First-principles data

tetragonal Ta4FeP (space group P4/mcc) | MS0 (remark: doubtful: it includes the strain energy of another functional's geometry) | formation energy from the elements: -0.4 eV atom⁻¹
cubic Cs2RuI6 (space group Fm-3m) | r²SCAN-L (remark: doubtful: it includes the strain energy of another functional's geometry) | formation energy from the elements: -1.0 eV atom⁻¹
monoclinic PtAuIn3 (space group P2/m), 1/1 superlattice | PBEsol | formation energy from the elements: -0.3 eV atom⁻¹
monoclinic IrRhGe2 (space group P21/c), 2/2 superlattice | r2SCAN | formation energy from the elements: -0.4 eV atom⁻¹
monoclinic ordered Hf0.5Zr0.5SnS4 (space group P21/m), 2/2 superlattice | r²SCAN+D3(BJ) | formation energy from the elements: -1.2 eV atom⁻¹
hexagonal Nb2Co3Ge (space group P63/mmc) | LDA (remark: doubtful: it includes the strain energy of another functional's geometry) | formation energy from the elements: -0.4 eV atom⁻¹
Mg4Ag6InHg (space group P2/m), 1 + 1 superlattice | PBEsol | formation energy from the elements: -0.2 eV atom⁻¹
tetragonal Ta4VWMn2 (space group P4/mmm), 2/2 superlattice | optB88-vdW (remark: doubtful: it includes the strain energy of another functional's geometry) | formation energy from the elements: -0.1 eV atom⁻¹
orthorhombic TiNiPt2Ga2 (space group Amm2) | SOGGA (remark: doubtful: it includes the strain energy of another functional's geometry) | formation energy from the elements: -0.6 eV atom⁻¹
trigonal TiCo2As2 (space group P-3m1) | mBEEF (remark: doubtful: it includes the strain energy of another functional's geometry) | formation energy from the elements: -0.5 eV atom⁻¹
rhombohedral BaCa2Zn2In2 (space group R-3m) | PBEsol | formation energy from the elements: -0.3 eV atom⁻¹
rhombohedral Hf4Ga2BC (space group R3m), 1/1 superlattice | optB88-vdW (remark: doubtful: it includes the strain energy of another functional's geometry) | formation energy from the elements: -0.7 eV atom⁻¹
orthorhombic ordered HfV2As0.5P0.5 (space group Amm2), 1/1 superlattice | r2SCAN | formation energy from the elements: -0.7 eV atom⁻¹
MgPt2In (space group P4/mmm) | r2SCAN | formation energy from the elements: -0.8 eV atom⁻¹
monoclinic Ta4ReWMnCr (space group Pm), 2/2 superlattice | HSE06 | formation energy from the elements: 0.0 eV atom⁻¹
monoclinic Cu2GeS3 (space group Cc) | r2SCAN (remark: doubtful: it includes the strain energy of another functional's geometry) | formation energy from the elements: -0.4 eV atom⁻¹ [lab value: formation enthalpy -213.7 kJ/mol (298 K, EMF with Cu4RbCl3I2 solid electrolyte)]
ZnAs2 (space group I4122) | OFR2 | formation energy from the elements: -0.1 eV atom⁻¹ [lab value: ZnAs2 (P21/c): formation enthalpy -41.8 kJ/mol (single crystal, 298.15 K)]
monoclinic Sc3BiSbTe (space group P2/c), 2/2 superlattice | LDA (remark: doubtful: it includes the strain energy of another functional's geometry) | formation energy from the elements: -1.0 eV atom⁻¹
orthorhombic BaPt2Ag2Au (space group Cccm) | SOGGA11 (remark: doubtful: it includes the strain energy of another functional's geometry) | formation energy from the elements: -0.3 eV atom⁻¹
orthorhombic ScNiAl2 (space group Cmcm) | PBEsol | formation energy from the elements: -0.7 eV atom⁻¹
rhombohedral CsTmO2 (space group R-3m) | PBEsol | formation energy from the elements: -2.5 eV atom⁻¹
MgZnSe2 (space group P-421m), 2 + 2 superlattice | MACE-MPA-0+D3(BJ) (machine-learned potential) | formation energy from the elements: -0.9 eV atom⁻¹
hexagonal AuIn (space group P63/mmc) | r2SCAN | formation energy from the elements: -0.3 eV atom⁻¹ [lab value: AuIn (phase not stated): formation enthalpy -10.8 kcal/mol (298.15 K)]
rock-salt SnTe (space group Fm-3m) | LDA | formation energy from the elements: -0.3 eV atom⁻¹ [lab value: formation enthalpy -61.2 kJ/mol (NaCl structure (B1), 298 K)]
hexagonal Mn3Co (space group P-6m2) | RPA@r²SCAN (remark: doubtful: it includes the strain energy of another functional's geometry) | formation energy from the elements: 0.1 eV atom⁻¹
orthorhombic Nb5V5Cr2 (space group Pmmm), 1/1 superlattice | AM05 (remark: doubtful: it includes the strain energy of another functional's geometry) | formation energy from the elements: 0.1 eV atom⁻¹
monoclinic PbSi5 (space group P21/m) | r²SCAN-L (remark: doubtful: it includes the strain energy of another functional's geometry) | formation energy from the elements: 0.2 eV atom⁻¹
TaTiSi (space group P4/mbm), 1 + 1 superlattice | rMS-RPBEl (remark: doubtful: it includes the strain energy of another functional's geometry) | formation energy from the elements: -0.6 eV atom⁻¹
tetragonal Mo4IrRhCo2 (space group P4/nmm), 2/2 superlattice | PET-OMat-S (machine-learned potential) | formation energy from the elements: -0.1 eV atom⁻¹
Sc2Ni8ZnAu (space group P-4m2), 2 + 2 superlattice | PBEsol | formation energy from the elements: -0.4 eV atom⁻¹
NiAs-type aluminum arsenide | r2SCAN | formation energy from the elements: -0.3 eV atom⁻¹ [lab value: AlAs (cubic, F-43m): formation enthalpy -116.3 kJ/mol (298 K)]
orthorhombic CuBSeS (space group I212121), 1/1 superlattice | r2SCAN | formation energy from the elements: -0.3 eV atom⁻¹